boron nitride (BN) (F-43m), +3% strain applied along the [111] axis
functional: DFT (r2SCAN)
mean atomic volume: 6.0 Å³/atom
measured: unstrained BN (F-43m): volume 5.91 Å³/atom (diffraction)

indium monosulfide (InS) (P63mc)
functional: SCAN
mean atomic volume: 27.6 Å³/atom
measured: InS (Pnnm): volume 23.29 Å³/atom (diffraction)

Se (C2/m), at 0.5 GPa
functional: DFT (r2SCAN)
longest Se–neighbour distance in the first coordination sphere: 3.121 Å
ΔV/V0: -0.923 %

cubic perovskite lead metastannate
functional: DFT (PBE)
mean atomic volume: 14.0 Å³/atom
measured: PbSnO3 (Fd-3m): volume 15.39 Å³/atom (diffraction)

Pd2 Pt1 Ru1 Si4 (Pm)
functional: PET-OMat-S (machine-learned potential)
G_Hill: 59.43 GPa
isotropic Young's modulus in the Voigt–Reuss–Hill (VRH) scheme: 158.5 GPa
Poisson's ratio (Voigt–Reuss–Hill average): 0.334
polycrystalline longitudinal sound velocity: 5.228 km s⁻¹
transverse sound velocity vt of the polycrystalline aggregate: 2.611 km s⁻¹
elastic Debye temperature θD: 355.2 K

3C-aluminum nitride, +0.75% strain applied along the [111] axis
functional: PBE+D4
wavenumber of the lowest-lying optical phonon at the Brillouin zone centre (negative if imaginary): 649.4 cm-1
average electronic part of the relative permittivity: 4.584
long-wavelength refractive index n∞ averaged over polarisation directions: 2.141
Δn (ne − no): 0.007
measured: unstrained AlN (P63mc): refractive index 2.15 (infrared); unstrained AlN (zinc blende, F-43m): electronic permittivity 4.2

TaSi5C6 (P3m1)
functional: GFN1-xTB (tight binding)
remark: without LO-TO splitting
top zone-centre optical mode: 816 cm-1

ordered CuCrP0.5As0.5 (P4mm), shear strain of +5.4% between the [110] and [001] directions
functional: DFT (LDA)
net magnetization: 0.03 Bohr magnetons per atom

Cu2 Ge1 Pb1 S4 (I-4), biaxially strained by +1.2% in the (001) plane
functional: DFT (r2SCAN)
calculated band gap Eg: 0.81 eV
measured: unstrained Cu2 Ge1 Pb1 S4 (P31): band gap 1.55 eV (powder, diffuse reflectance)

As1 Ga4 In2 P5 (Cm)
functional: revPBE
remark: doubtful: it includes the strain energy of another functional's geometry
E_f: -0.28 eV per atom

zinc-blende ZnTe, (001) biaxial strain, ε∥ = +3%, ε⊥ = 0
functional: GW (G0W0@PBEsol)
calculated smallest valence-to-conduction band gap at the same k-point: 1.817 eV
measured: unstrained ZnTe (F-43m): band gap 2.26 eV

antifluorite lithia, at a pressure of 12 GPa
functional: DFT (r2SCAN)
calculated smallest valence-to-conduction band gap at the same k-point: 7.272 eV

As2 Mn1 O6 (P-31m)
functional: revPBE
net magnetization: 0.56 Bohr magnetons per atom

SC16 gallium(III) arsenide (Pa-3)
functional: PBEsol+D3(BJ)
G_Hill: 45.26 GPa
isotropic Young's modulus in the Voigt–Reuss–Hill (VRH) scheme: 112.8 GPa
elastic constant C11: 131.8 GPa
elastic constant C12: 45.31 GPa
elastic constant C44: 46.66 GPa
Poisson's ratio (Voigt–Reuss–Hill average): 0.246
measured: GaAs (F-43m): shear modulus 46.6 GPa, Young's modulus 117 GPa, Poisson's ratio 0.23

Mn2SiB (Pmn21)
functional: MACE-MPA-0 (machine-learned potential)
remark: without LO-TO splitting
top zone-centre optical mode: 567 cm-1

As1 Ba2 O6 Ta1 (P4/mmm)
functional: MS2
remark: doubtful: it includes the strain energy of another functional's geometry
E_f: -2.63 eV per atom

ordered Ge0.5Si2.5N4 (Pm), biaxially strained by -3% in the (001) plane
functional: GFN1-xTB (tight binding)
direction-averaged hole mass mh (harmonic mean): 2.006 mₑ
strain energy: 21.59 meV per atom
half-trace of the in-plane stress tensor (compression negative): -10.19 GPa

Cu (Fm-3m), at 6 GPa
functional: BLYP
calculated band gap Eg: 0.00 eV
measured: Cu (Fm-3m) at ambient pressure: band gap 0 eV (a metal, no gap)

rhombohedral BTO (R3m)
functional: DFT (PBEsol)
remark: doubtful
direction-averaged hole mass mh (harmonic mean): 1.879 mₑ

MoSSe, sheet, +1% biaxial strain in its plane
functional: hybrid DFT (HSE06)
calculated smallest valence-to-conduction band gap at the same k-point: 1.911 eV

ordered Ga0.875Al0.125Sb0.25As0.75 (R3)
functional: DFT (PBE)
calculated band gap Eg: 0.00 eV

BiSb3SeTe5 (R3m), +1.5% shear strain between [100] and [010]
functional: PBE+D3(BJ)
remark: doubtful: the gap is so narrow that the bands may be crossed or inverted
calculated smallest valence-to-conduction band gap at the same k-point: 0.079 eV

HfGe3O8 (Amm2)
functional: DFT (LDA)
calculated smallest valence-to-conduction band gap at the same k-point: 1.772 eV

ordered Sn0.125Ge0.875S0.125Se0.875 (Pm), -0.75% strain applied along the [001] axis
functional: rVV10
direction-averaged hole mass mh (harmonic mean): 0.458 mₑ